DFT results

Formula; Space group; System; measured; Theory; Remark; Result
T2-MgAl2C2; P-3m1; Cu substituting for Mg, 1 in 9; -; r2SCAN+D3(BJ); -; calculated HOMO-LUMO gap 0.000 eV
ordered Si0.5Ge0.5; Pmm2; neutral germanium vacancy (VGe) (site 4 of 4), calculated in a cell of 24 atoms; -; MS2; -; calculated HOMO-LUMO gap 0.000 eV
Bi2FeAlO6; R3; Ru substituting for Fe, 1 in 4; -; PBEsol+U; not the ground state; calculated HOMO-LUMO gap 0.000 eV
SnGeSb4Se8; -; sheet; -; LDA; -; calculated HOMO-LUMO gap 0.019 eV
Tl2Ga2SSe3; P3m1; P substituting for Se (site 2 of 3), 16.7% P; -; HSEsol; -; calculated HOMO-LUMO gap 0.000 eV
ordered In0.5Ga0.5P; Cm; hafnium-for-indium substitution (HfIn) (site 1 of 2), with 11.1% hafnium; -; HSE06; -; calculated HOMO-LUMO gap 0.408 eV
In2NP; P3m1; -; -; revPBE+D3(BJ); -; calculated HOMO-LUMO gap 0.000 eV
MoSSe; P-6m2; neutral selenium vacancy (VSe), calculated in a cell of 24 atoms; -; GFN1-xTB (tight binding); doubtful: it relaxed to a cell whose proportions differ from the given one's by over 8%; calculated HOMO-LUMO gap 0.025 eV
enargite-type copper selenophosphate; -; -; -; PBEsol; -; calculated HOMO-LUMO gap 0.000 eV
Ge3Si5; R3m; P substituting for Si (site 2 of 5), 1 in 20; -; PBEsol; -; calculated HOMO-LUMO gap 0.000 eV
Bi2Pt2ScY; P-4m2; -; -; WC; -; calculated HOMO-LUMO gap 0.000 eV
silicon-XII; -; substitutional germanium (GeSi) (site 2 of 2), 1 out of 32; -; LDA; -; calculated HOMO-LUMO gap 0.000 eV
ordered CdSe0.75Te0.25; Pmm2; aluminum-for-cadmium substitution (AlCd) (next to 4 Se), with 6.25% aluminum; -; LDA; -; calculated HOMO-LUMO gap 0.000 eV
bismuth(III) telluride (Bi2Te3); R-3m; neutral bismuth interstitial (Bi_i), biaxial ε_∥ = -2.25% on (0001), 35 atoms/cell; -; LDA; -; calculated HOMO-LUMO gap 0.000 eV
TaRuSb; F-43m; neutral Ru-on-Sb antisite, 24-atom cell; -; HSE06; doubtful: the step to a band edge, which was taken from another method's bands, may not hold here; calculated HOMO-LUMO gap 0.000 eV
Mo3WSe4Te4; Pm; neutral tellurium vacancy (VTe) (site 2 of 4), calculated in a cell of 24 atoms; -; optB88-vdW; -; calculated HOMO-LUMO gap 0.048 eV
GaIn2N3; C2/m; neutral gallium vacancy (VGa), +2.25% equibiaxial strain in (10-10) ∥ cubic {211}, supercell size: 24 atoms; -; PBE; doubtful: the moment doesn't fit the electron count, so bands are partly filled on this k-mesh; calculated HOMO-LUMO gap 0.000 eV
InGaTe2; P-6m2; neutral Ga-on-Te antisite (next to 3 In), 32-atom cell; -; PBE+D4; -; calculated HOMO-LUMO gap 0.000 eV
Ga5InN6; P3m1; neutral gallium vacancy (VGa) (site 2 of 5), calculated in a cell of 36 atoms; -; HSEsol; -; "calculated HOMO-LUMO gap 0.175 eV; largest local magnetic moment (spin contribution) 0.607 μ_B"
CuPt-ordered InP0.5As0.5; -; lead-for-indium substitution (PbIn) (next to 1 As and 3 P), 1 out of 14; -; PBEsol; -; calculated HOMO-LUMO gap 0.000 eV
ordered MoS0.5Se1.5; P3m1; nitrogen-for-sulfur substitution (NS), 1 out of 4; -; rev-vdW-DF2; -; calculated HOMO-LUMO gap 0.000 eV
Zn2PBr; R3m; neutral Zn vacancy (3-fold site), 28-atom cell; -; PBE+D3; -; calculated HOMO-LUMO gap 0.000 eV
ordered Cd0.5Zn0.5O; P3m1; neutral oxygen vacancy (VO) (next to 4 Zn), calculated in a cell of 32 atoms; -; PBE; -; calculated HOMO-LUMO gap 0.000 eV
Zr2Sn2S5Se3; Cm; neutral S vacancy (site 3 of 3), 24-atom cell; -; LDA; -; calculated HOMO-LUMO gap 0.000 eV
ordered GeS1.5Se0.5; -; phosphorus-for-selenium substitution (PSe) in a sheet, 1 out of 6; -; PBE+D3; -; calculated HOMO-LUMO gap 0.000 eV
NiRuSi2; P2_1; zinc-for-silicon substitution (ZnSi) (next to 3 Ni, 4 Ru and 6 Si), 1 out of 16; -; PBEsol; -; calculated HOMO-LUMO gap 0.000 eV
ordered AlAs0.5Sb0.5; P1; neutral antimony vacancy (VSb) (site 3 of 3), calculated in a cell of 24 atoms; -; SCAN; doubtful: the moment doesn't fit the electron count, so bands are partly filled on this k-mesh; calculated HOMO-LUMO gap 0.000 eV
cubic magnesium germanide; -; -; band gap 0.57 eV (optical indirect gap); PBE; -; "calculated HOMO-LUMO gap 0.145 eV; calculated width of the largest electronic gap close to E_F 0.288 eV"
ordered InP0.2As0.8; Cm; gallium-for-indium substitution (GaIn) (site 2 of 5), 1 out of 15; -; PBE; -; calculated HOMO-LUMO gap 0.000 eV
Cd3Hg3Se5Te; P3m1; neutral Se interstitial, 36-atom cell; -; PW91; -; calculated HOMO-LUMO gap 0.000 eV
MgZn3O4; Cm; N substituting for O (site 1 of 4), under -2.4% of biaxial strain in the (11-20) plane, 1 in 16; -; HSE06@PBE; -; "calculated HOMO-LUMO gap 1.292 eV; total magnetic moment per cell 0.999 μ_B; largest local magnetic moment (spin contribution) 0.226 μ_B"
GaCuI4; I-4; nickel-for-copper substitution (NiCu), 1 out of 5; -; HSEsol; -; "calculated HOMO-LUMO gap 2.407 eV; total magnetic moment per cell 1 μ_B; largest local magnetic moment (spin contribution) 0.904 μ_B"